{"compound": "orthorhombic carbon diselenide (011) surface", "space_group": "Cmce", "method": "r2SCAN+rVV10", "surface energy γ [J/m^2]": 0.13}
{"compound": "trigonal Rh2WO6", "space_group": "P321", "method": "r2SCAN+U", "lattice thermal conductivity along the a axis at 300 K from the Boltzmann transport equation with r2SCAN+U [W/m-K]": 13.34, "b-axis lattice thermal conductivity κl at T = 300 K from Boltzmann transport theory at the r²SCAN+U level [W/m-K]": 13.34, "r²SCAN+U Boltzmann transport lattice thermal conductivity κ_lat along [001] at 300 K [W/m-K]": 19.61, "lattice thermal conductivity along the most conductive direction at 300 K (BTE, r2SCAN+U) [W/m-K]": 19.61, "thermal-conductivity-weighted median phonon mean free path Λ50 at 300 K (Boltzmann transport, r2SCAN with Hubbard U) [nm]": 145.0, "average lattice thermal conductivity of the isotopically pure crystal at 300 K (BTE, r2SCAN+U) [W/m-K]": 15.57}
{"compound": "trigonal LiMnSe2", "space_group": "P-3m1", "method": "r2SCAN meta-GGA", "bulk modulus B0 [GPa]": 49}
{"compound": "tetragonal La2Zr2O5S2", "space_group": "I4/mmm", "method": "r2SCAN meta-GGA", "theoretical density [g/cm3]": 5.07, "energy above the convex hull of competing phases [meV per atom]": -9, "cohesive energy (E_coh) [eV per atom]": 6.99}
{"compound": "monoclinic (OF2)(PF5)", "space_group": "Pm", "method": "PBE0", "volume [Å3/atom]": 20.2}
{"compound": "monoclinic HgCd3SnTe6", "space_group": "Cc", "method": "HSE06 hybrid DFT", "net magnetic moment μ [μB/atom]": 0.00}
{"compound": "cubic Cu3WO6", "space_group": "Pa-3", "method": "r2SCAN+U", "net magnetic moment μ [μB/atom]": 0.00}
{"compound": "hexagonal Ba3Ir2O9", "space_group": "P63/mmc", "method": "r2SCAN meta-GGA", "remark": "the magnetic order is undecided", "largest site-resolved magnetic moment [μ_B]": 0.95, "saturation magnetisation μ_0M_s [T]": 0.00}
{"compound": "Tl2CdSiTe4", "space_group": "I-42m", "system": "(321) surface", "method": "r2SCAN meta-GGA", "surface energy γ [J/m^2]": 0.24}
{"compound": "hexagonal Hf2BTe", "space_group": "P63/mmc", "system": "spin-orbit: if heavy", "method": "the bands' velocities (r2SCAN, with PBEsol's spin-orbit correction)", "r²SCAN intraband plasma frequency with spin-orbit coupling correction, if any [eV]": 4.03}
{"compound": "tetragonal Be2SiS4", "space_group": "I-4", "method": "r2SCAN meta-GGA", "theoretical density [g/cm3]": 2.44, "energy above the convex hull of competing phases [meV per atom]": 56, "cohesive energy (E_coh) [eV per atom]": 4.41}
{"compound": "L21 Ru2TiGe", "method": "r2SCAN meta-GGA", "remark": "without scattering by electrons", "r2SCAN phonon thermal conductivity in the a direction at 300 K from Boltzmann transport theory [W/m-K]": 26.34, "lattice contribution to the thermal conductivity along b at 300 K (Boltzmann transport, r2SCAN meta-GGA) [W/m-K]": 26.34, "c-axis κ_lat at 300 K from first-principles Boltzmann transport (r²SCAN) [W/m-K]": 26.34, "average LTC at 300 K excluding isotope scattering, from r2SCAN Boltzmann transport calculations [W/m-K]": 33.58, "largest principal value of the r2SCAN BTE lattice thermal conductivity tensor at 300 K [W/m-K]": 26.34, "experiment": "thermal conductivity 11.2 W/(m K) (polycrystal, 300 K, less the electrons' part, PPMS thermal transport)"}
{"compound": "rhombohedral Ga2Al5", "space_group": "R-3m", "method": "r2SCAN meta-GGA", "theoretical density [g/cm3]": 3.99, "energy above the convex hull of competing phases [meV per atom]": 52, "cohesive energy (E_coh) [eV per atom]": 3.33, "density of states at the Fermi energy [per eV per atom]": 0.39}
{"compound": "tetragonal Li2MnF4 (110) surface", "space_group": "P4122", "method": "r2SCAN+U", "remark": "may be polar", "surface energy γ [J/m^2]": 0.80}
{"compound": "trigonal Mg19BeSe20", "space_group": "P3m1", "method": "r2SCAN+rVV10", "theoretical density [g/cm3]": 4.22, "energy above the convex hull of competing phases [meV per atom]": 26, "cohesive energy (E_coh) [eV per atom]": 3.73}
{"compound": "orthorhombic ThVO3", "space_group": "Pnma", "method": "r2SCAN+U", "theoretical density [g/cm3]": 8.69, "energy above the convex hull of competing phases [meV per atom]": 85}
{"compound": "tetragonal CuBe2AlSe4", "space_group": "I-4", "system": "temperature: 300", "method": "HSE06 hybrid DFT", "lattice thermal conductivity along the c axis at 300 K (BTE, HSE06) [W/m-K]": 14.51}
{"compound": "SrGeO3", "space_group": "Pm-3m", "system": "(211) surface", "method": "r2SCAN meta-GGA", "VBM depth below vacuum [eV]": 6.52}
{"compound": "HgTe4", "space_group": "P3121", "system": "temperature: 300", "method": "derived from AMSET without the carriers' screening of phonons (r2SCAN's bands fitted to HSE06's, with spin-orbit coupling), and from the phonons' Boltzmann equation (r2SCAN+rVV10)", "zT_max (n-type, 300 K, calculated κ_lat)": 0.32}
{"compound": "orthorhombic Mg2PbN (010) surface", "space_group": "Cmcm", "method": "r2SCAN meta-GGA", "surface energy γ [J/m^2]": 0.38}
{"compound": "orthorhombic Fe2Ga2As2O9", "space_group": "Pbam", "system": "temperature: 300", "method": "r2SCAN+U", "remark": "without scattering by spins", "lattice thermal conductivity along the most conductive direction at 300 K (BTE, r2SCAN+U) [W/m-K]": 8.56, "average lattice thermal conductivity of the isotopically pure crystal at 300 K (BTE, r2SCAN+U) [W/m-K]": 6.64, "lattice thermal conductivity along the a axis at 300 K from the Boltzmann transport equation with r2SCAN+U [W/m-K]": 4.65, "b-axis lattice thermal conductivity κl at T = 300 K from Boltzmann transport theory at the r²SCAN+U level [W/m-K]": 6.50, "r²SCAN+U Boltzmann transport lattice thermal conductivity κ_lat along [001] at 300 K [W/m-K]": 8.56}
{"compound": "double perovskite Ba2MgWO6", "space_group": "Fm-3m", "method": "a fit to the RPA's screening (on r2SCAN's bands)", "screening wave vector [Å⁻¹]": 1.44}
{"compound": "scheelite-type LiBiF4", "method": "r2SCAN meta-GGA", "net magnetic moment μ [μB/atom]": 0.00}
{"compound": "rhombohedral SnGe2N4", "space_group": "R-3m", "method": "HSE06+D3", "volume [Å3/atom]": 11.4}
{"compound": "orthorhombic LiScTi2O6", "space_group": "Pmc21", "method": "r2SCAN meta-GGA", "theoretical density [g/cm3]": 3.99, "energy above the convex hull of competing phases [meV per atom]": -7, "cohesive energy (E_coh) [eV per atom]": 6.53}
{"compound": "ZnThF6", "space_group": "R-3m", "method": "TASK", "computed min. direct gap minus Eg (TASK mGGA) [eV]": 0.04}
{"compound": "rhombohedral aluminum monoselenide", "space_group": "R3m", "method": "HSE06+D3", "computed band gap [eV]": 1.70}
{"compound": "Ag2GeO3", "space_group": "P212121", "system": "temperature: 300", "method": "Boltzmann equation in PET-MAD, on a structure that the potential relaxed and DFT didn't", "proportion of lattice thermal conductivity due to interband phonon tunnelling at 300 K (Boltzmann transport, machine-learned interatomic potential) [%]": 28.50, "proportion of heat-carrying phonon scattering due to 4-phonon interactions at 300 K (Peierls-Boltzmann equation, machine-learning force field) [%]": 13.3, "phonon MFP at 50% of cumulative κL at 300 K from the Boltzmann transport equation with an MLIP [nm]": 10.2, "κph(300 K) along a from Boltzmann transport with a machine-learned force field [W/m-K]": 1.55, "κL along b at 300 K (BTE, MLIP) [W/m-K]": 1.18, "lattice thermal conductivity along the c axis at 300 K (BTE, MLIP) [W/m-K]": 1.32}
{"compound": "Na4NiO3", "space_group": "P21/c", "method": "r2SCAN+U", "largest site-resolved magnetic moment [μ_B]": 1.63, "saturation magnetisation μ_0M_s [T]": 0.00, "energy of the lowest non-ferromagnetic order relative to the ferromagnetic state [meV per magnetic atom]": -2}
{"compound": "cubic NaCaHgBi", "space_group": "F-43m", "system": "temperature: 300, carriers: holes, doping: 19", "method": "strained cells' stresses (r2SCAN+rVV10)", "longitudinal modulus used as AMSET input [GPa]": 64}
{"compound": "rhombohedral CaMg3(CO3)4 (31-42) surface", "space_group": "R32", "method": "r2SCAN meta-GGA", "surface energy γ [J/m^2]": 0.86}
{"compound": "LiPdCrO4", "space_group": "P4122", "system": "gap: HSE06, wavelength: 589, thickness: 200", "method": "r2SCAN+U", "computed Kane energy parameter of the lowest vertical band-to-band transition [eV]": 0.02}